Calculated properties

We ran PBEsol on Mn5Pt (space group Cmmm) (remark: doubtful) and found that its volume per atom is 12 Å^3/atom.
In experiments on unstrained InP (F-43m), the volume is 25.03 Å³/atom (diffraction). When wurtzite InP (space group P63mc) (-0.8% biaxial strain in the (11-20) plane) is calculated with PBEsol, the volume per atom is 25 Å^3/atom.
We ran HSE06 on half-Heusler CuMgBi (space group F-43m) (at p = 3 GPa) and found that its volume per atom is 21 Å^3/atom.
Experimentally, Al2 Pt3 Sr1 (P6/mmm) has a volume of 18.02 Å³/atom (293 K, diffraction). When hexagonal Al2 Pt3 Sr1 (space group P6/mmm) is calculated with PET-MAD-S 1.6 (machine-learned potential), the volume per atom is 18 Å^3/atom.
When monoclinic Cs1 Li2 Rb1 Se4 Zr1 (space group P2) is calculated with PET-OMAD-S+D3(BJ) (machine-learned potential), the volume per atom is 28 Å^3/atom.
When hexagonal Cl1 H1 S1 Sr1 (space group P63mc) is calculated with PBEsol, the volume per atom is 26 Å^3/atom.
When triclinic Cd1 Hg3 O6 Zn2 (space group P1) is calculated with MACE-MPA-0+D3(BJ) (machine-learned potential), the volume per atom is 16 Å^3/atom.
We ran PBEsol on trigonal Ga1 In1 N4 Sc2 (space group P3m1) (+0.8% axial strain in the [0001] direction) and found that its volume per atom is 14 Å^3/atom.
We ran r²SCAN on hexagonal Co1 Pt5 (space group P-62m) and found that its volume per atom is 15 Å^3/atom.
When orthorhombic Si1 Sn1 (space group Pmma) ((001)-plane biaxial strain: +2.4%) is calculated with PBEsol, the volume per atom is 27 Å^3/atom.
We ran PBE0 on tetragonal Cd1 Hg2 Mg1 Se4 (space group I-42m) (+1.6% axial strain in the [100] direction) and found that its volume per atom is 29 Å^3/atom.
We ran r²SCAN on rhombohedral Si1 Ta5 (space group R-3m) and found that its volume per atom is 18 Å^3/atom.
When monoclinic Ge1 P1 Te2 Y4 (space group P2/m) is calculated with optPBE-vdW, the volume per atom is 27 Å^3/atom.
When cubic Al1 Mn1 (space group Pm-3m) is calculated with PBEsol, the volume per atom is 12 Å^3/atom.
When La4PAsBiSb (space group P2/m) is calculated with HSE06, the volume per atom is 32 Å^3/atom.
We ran r2SCAN+D3(BJ) on tetragonal Cl1 F4 N1 O1 (space group I4cm) (at p = 1.5 GPa) and found that its volume per atom is 13 Å^3/atom.
When tetragonal Mg1 Zr1 (space group P4/nmm) is calculated with EAM (force field) (remark: doubtful: it relaxed to a cell whose proportions differ from the given one's by over 8%), the volume per atom is 22 Å^3/atom.
When orthorhombic Ge1 Si2 (space group Imma) is calculated with revTPSS, the volume per atom is 21 Å^3/atom.
When monoclinic As1 Ru1 Te1 (space group P21/c) is calculated with HSE06, the volume per atom is 19 Å^3/atom.
When trigonal Se4 Te2 Ti1 W2 (space group P3m1) is calculated with rVV10, the volume per atom is 24 Å^3/atom.
We ran r²SCAN on CsNaMoCl6 (space group P312) (+1.2% biaxial strain in the (0001) plane) and found that its volume per atom is 35 Å^3/atom.
We ran PBEsol on rhombohedral Ca1 I1 Na1 Te1 (space group R3m) and found that its volume per atom is 33 Å^3/atom.
When orthorhombic Al1 Nb1 W1 (space group Imma) is calculated with LDA, the volume per atom is 16 Å^3/atom.
When tetragonal As2 Ba1 Ir1 Ni1 (space group I-4m2) is calculated with SevenNet-0 (machine-learned potential), the volume per atom is 21 Å^3/atom.
When trigonal Al1 Cu1 Ru1 (space group P-3m1) is calculated with SevenNet-0 (machine-learned potential), the volume per atom is 13 Å^3/atom.
We ran PBEsol on trigonal Ag2 Li1 P2 Y1 (space group P-3m1) and found that its volume per atom is 17 Å^3/atom.
We ran PET-MAD-S 1.6 (machine-learned potential) on tetragonal Al2 As1 Sb1 (space group I-42d) ((001)-plane biaxial strain: +1.2%) and found that its volume per atom is 26 Å^3/atom.
We ran WC on CoAuCu (space group P3m1) and found that its volume per atom is 14 Å^3/atom.
We ran GFN1-xTB (tight binding) on rhombohedral Al2 Ga2 In3 P7 (space group R3m) and found that its volume per atom is 24 Å^3/atom.
We ran r²SCAN on tetragonal Ag1 Al1 Sn2 Sr1 (space group I-4m2) and found that its volume per atom is 26 Å^3/atom.
When tetragonal Hf1 Pt1 Rh2 (space group P4/mmm) is calculated with HSE06, the volume per atom is 15 Å^3/atom.
When KYRuH6 (space group F-43m) is calculated with HSE06, the volume per atom is 11 Å^3/atom.